Computed values

DFT (PBEsol) predicts that scandium sodium zirconium oxide (ScNaZr2O6) in I-42m, No. 121 has a calculated band gap of 3.09 eV.
optB88-vdW gives Sc2AlN3 in Immm a mean electron mass of 0.33 m_e.
DFT (PBE) gives GeSi3O8 in P3m1, No. 156 a hole mass (harmonic mean over directions) of 1.792 m_e.
mBJ predicts that ScSbO4 in Cmmm, No. 65 ([001]–[010] shear strain: +3.6%) (remark: doubtful: the differences between the cells may be largely numerical noise or rounding) has a mean electron mass of 0.43 m_e.
r2SCAN meta-GGA gives cobalt nickel silicide (CoNi4Si10) in Immm, No. 71 ((100) biaxial strain, ε = -3%) a volume of 12.3 Å³/atom.
DFT (PBE) predicts that Co2GeSi in P2_1, No. 4 has a volume of 11.6 Å³/atom.
PET-OMAD-S (machine-learned potential) predicts that ZrTiMo4N6 in P-3m1 (remark: without LO-TO splitting) has a top optical phonon of 956 cm-1.
PET-OMat-S (machine-learned potential) gives VReIr6 intermetallic in P-6m2, No. 187 ((10-10) biaxial strain, ε = -1.5%) a volume of 14.0 Å³/atom.
DFT-LDA gives wurtzite SiGe in P6_3mc, No. 186 ((0001) biaxial strain, ε = +2.4%) a volume of 21.4 Å³/atom.
r2SCAN meta-GGA gives lanthanum nickel manganese oxide (La4NiMn2O10) in I4/mmm, No. 139 a largest spin moment on one atom of 3.810 μB.
HSE06@PBE predicts that gallium aluminum nitride (GaAlN2) in P3m1, No. 156 ((0001) biaxial strain, ε = -1.5%) has a calculated smallest direct gap of 4.069 eV.
r2SCAN meta-GGA gives Mn2PCl in P3m1, No. 156 a net moment of 0.02 μB/atom.
DFT-LDA predicts that vanadium molybdenum oxide (VMoO5) in P4/n, No. 85 ((001) biaxial strain, ε = -1.2%) has a calculated band gap of 0.00 eV. As measured, unstrained VMoO5 (P4/n) has an optical gap of 0.9 eV (direct allowed extrapolation, lower of two edges, photoacoustic spectroscopy).
DFT (PBEsol) gives GeSi3C3Sn in P3m1, No. 156 (+1.5% biaxial strain parallel to (10-10), zero out-of-plane strain) a mean distance to the nearest neighbour of 2.004 Å, a shortest distance from Ge to its first shell of neighbours of 2.302 Å and a longest distance from Ge to its first shell of neighbours of 2.425 Å.
DFT (PBEsol) predicts that Mn2Fe2PtNi3 intermetallic in Amm2, No. 38 (+1% uniaxial deformation along [100], cell otherwise fixed) has a net moment of 1.76 μB/atom.
PET-MAD-S 1.6 (machine-learned potential) gives Ga3Nb3N8 in Pm (-2% biaxial strain in the (100) plane) a volume of 13.6 Å³/atom.
r2SCAN meta-GGA gives InGaPAs in Pmm2 an energy of formation of -0.41 eV/atom.
HSE06@PBE gives Zn2GeSiN4 in Pc (+2.25% biaxial strain in the (001) plane, other dimensions held) a calculated band gap of 3.76 eV.
DFT-LDA predicts that hcp Ru in P63/mmc has a volume of 13.1 Å³/atom. Measurements on it find a volume of 13.57 Å³/atom (diffraction).
HSE06 hybrid DFT predicts that PbCdSSe in P6_3mc, No. 186 (-2.25% uniaxial deformation along [0001], cell otherwise fixed) has a calculated smallest direct gap of 1.950 eV.
r2SCAN meta-GGA predicts that tetragonal rutile VO2 (opposite spins on successive (110) layers) (remark: doubtful: it includes the strain energy of another functional's geometry) has an energy relative to the ferromagnetic start of 83.39 meV per V atom.
rev-vdW-DF2 gives HfVS4 in P-3m1 an energy of formation of -1.31 eV/atom.
HSE06@PBE predicts that a 2D sheet of Sn2SO (in-plane strain: +2%, biaxial) has a calculated band gap of 2.21 eV.
DFT (PBEsol) gives chalcopyrite LiInS2 an energy of formation of -0.95 eV/atom.
DFT-LDA predicts that MgSiO3 in Pbcn, No. 60 ((001) biaxial strain, ε = +1.2%) has a volume of 10.7 Å³/atom. In the lab, unstrained MgSiO3 (Pbcn) shows a volume of 10.76 Å³/atom (298 K, diffraction).
DFT (PBE) gives GeSn2N4 in Pm, No. 6 (remark: doubtful: the gap is so narrow that the bands may be inverted) a mean electron mass of 0.12 m_e.
PBE+D3(BJ) gives high quartz (SiO2) (remark: doubtful) a hole mass (harmonic mean over directions) of 3.002 m_e.
DFT (PBEsol) gives Li2GeWTe6 in R3, No. 146 a density of 6.697 g/cm³, a mean distance to the nearest neighbour of 2.719 Å, a lattice constant a of 7.227 Å, a lattice constant c of 17.04 Å and a mean distance from the Te site to its 4 nearest neighbours of 2.806 Å.
PBE0 gives strontium hafnium titanium oxide (Sr3HfTiO7) in I4mm, No. 107 a calculated smallest direct gap of 4.395 eV.
rev-vdW-DF2 predicts that lead oxide (PbO) in Pmn2_1, No. 31 ((010) biaxial strain, ε = +1.6%) has a lowest optical phonon at the zone centre (negative if imaginary) of 55.81 cm⁻¹.
PET-OMat-S (machine-learned potential) predicts that YScCo2Ga10 in Pmmm has an energy of formation of -0.44 eV/atom.
DFT (PBEsol) gives Zr2CO in R-3m, No. 166 (at 7.5 GPa) a density of states within about 0.2 eV of the Fermi level of 0.286 states/eV per atom and a mean Fermi velocity of 7.185 10⁵ m/s.